Calculations on CoPdO2 delafossite (11-20) (7.2 Å film) with PBE yield a density of states within about 0.2 eV of the Fermi level of 0.570 states/eV per atom.
With revPBE, we obtain for CdAg3 (0001) (P6_3/mmc) (9.6 Å film) (remark: doubtful) a density of states within about 0.2 eV of the Fermi level of 0.318 states/eV per atom.
Calculations on ZrSi (P6_3/mmc) with PBE (remark: doubtful) yield a density of states within about 0.2 eV of the Fermi level of 0.366 states/eV per atom.
With PBEsol, we obtain for a (010) film of CoFe (about 10 Å thick ({110} on the underlying cubic axes), with Ti for the outermost Fe) (remark: doubtful) a density of states within about 0.2 eV of the Fermi level of 1.033 states/eV per atom, a spin polarisation near the Fermi level of -35.71 % and a largest spin moment on one atom of 2.597 μB.
With PBE, we obtain for the (110) surface of ScTaMnCo (P4mm) (10.8 Å film) (remark: doubtful) a density of states within about 0.2 eV of the Fermi level of 1.089 states/eV per atom.
Calculations on rock-salt HfC (110) (Fm-3m) (9.9 Å film) with r2SCAN yield a density of states within about 0.2 eV of the Fermi level of 0.254 states/eV per atom.
Calculations on Si2CGe (11-20) (P3m1) (3.5 Å film) with LDA yield a density of states within about 0.2 eV of the Fermi level of 0.111 states/eV per atom.
With PBEsol, we obtain for CuAg2Co (100) (Ama2) (6.5 Å film) a density of states within about 0.2 eV of the Fermi level of 1.066 states/eV per atom, a spin polarisation near the Fermi level of -57.65 % and a largest spin moment on one atom of 1.648 μB.
With PBE, we obtain for Heusler VMn2Al (Fm-3m) (remark: doubtful) a density of states within about 0.2 eV of the Fermi level of 0.698 states/eV per atom, a mean Fermi velocity of 2.210 10⁵ m/s, a spin polarisation near the Fermi level of -96.08 % and a largest spin moment on one atom of 1.445 μB. In the lab, it shows an ordered moment of 1.5 μB (for Mn, give or take 0.3, by neutron diffraction).
With PBEsol, we obtain for Al3Ni (C2/m) a density of states within about 0.2 eV of the Fermi level of 0.465 states/eV per atom.
With r2SCAN, we obtain for PdCoSi2 (001) (P2_1) (9.2 Å film) a density of states within about 0.2 eV of the Fermi level of 0.546 states/eV per atom.
With optB88-vdW, we obtain for the (010) surface of WMo (Cmmm) (13.5 Å film) a density of states within about 0.2 eV of the Fermi level of 0.722 states/eV per atom.
With rev-vdW-DF2, we obtain for CrMoC2 (10-10) (P-3m1) (9.7 Å film) (remark: doubtful) a density of states within about 0.2 eV of the Fermi level of 0.546 states/eV per atom.
With revPBE+D3(BJ), we obtain for BiRb3 (P6_3/mmc) (remark: doubtful) a density of states within about 0.2 eV of the Fermi level of 0.073 states/eV per atom.
With PBEsol, we obtain for C54-TiSi2 (001) (8.5 Å film) a density of states within about 0.2 eV of the Fermi level of 0.740 states/eV per atom.
Calculations on a freestanding sheet of CuSe (P4/nmm) (2 layers) with LDA yield a density of states within about 0.2 eV of the Fermi level of 0.741 states/eV per atom.
With PW91, we obtain for CoPtO2 (11-20) (R-3m) (7.0 Å film) a density of states within about 0.2 eV of the Fermi level of 0.578 states/eV per atom.
With PBE, we obtain for InNbScC (10-10) (P6_3mc) (11.3 Å film) a density of states within about 0.2 eV of the Fermi level of 0.631 states/eV per atom.
With r2SCAN+SOC, we obtain for TiHfSi2 (Pmc2_1) a density of states within about 0.2 eV of the Fermi level of 0.251 states/eV per atom.
Calculations on a (11-20)-oriented slab of Zr (about 8 Å thick, with Hf for the outermost Zr) with r2SCAN yield a density of states within about 0.2 eV of the Fermi level of 0.973 states/eV per atom.
With PBEsol, we obtain for NiCo4Fe2 (100) (C2/m) (14.9 Å film) a density of states within about 0.2 eV of the Fermi level of 1.062 states/eV per atom, a spin polarisation near the Fermi level of -65.26 % and a largest spin moment on one atom of 2.651 μB.
Calculations on CoW2B2 (100) (Immm) (7.9 Å film) with PBE yield a density of states within about 0.2 eV of the Fermi level of 0.627 states/eV per atom.
With LDA, we obtain for HgPBr (Cm) a density of states within about 0.2 eV of the Fermi level of 0.133 states/eV per atom.
Calculations on a (001)-oriented slab of Pt2GeSi (about 11 Å thick (on the ordered crystal's own axes), with Sn for the outermost Si) with PBEsol yield a density of states within about 0.2 eV of the Fermi level of 0.262 states/eV per atom.